hexagonal K3Sb; HSE; computed VBM–CBM gap 0.98 eV [experiment: band gap = 1.1 eV (hexagonal, n-type photocathode)]
K2 Mg2 O12 S3 [P2_13]; r²SCAN; average volume per atom 12.9 Å³/atom [experiment: volume = 12.84 Å³/atom (diffraction)]
Zn1 Zr2 [I4/mmm]; time-dependent LDA; energy of the dominant peak in the electron energy-loss spectrum from time-dependent DFT 15.9 eV
Ge2 Pt2 Sr1 [P4/nmm]; r2SCAN+rVV10, for the best-conducting or the mean polarisation (remark: above a zero of ε1 at 3.51 eV that is too damped to count); lowest plasmon energy for the most conductive or the average polarisation 14.51 eV
CsN3·H2O [Pnma]; HSE; computed VBM–CBM gap 5.51 eV
Bi3 La4 Te1 [Pm-3m]; r²SCAN; average volume per atom 36.2 Å³/atom
In3 Li2 P5 Zn2 [I-4m2]; r2SCAN+rVV10; formation energy from the elements -0.48 eV atom⁻¹
Ba4CdGe6 [P-6m2]; GGA-PBE; spin polarization of the current (negative for minority spin) 0.0 %; ratio of the largest to the intermediate principal plasma frequency 1.7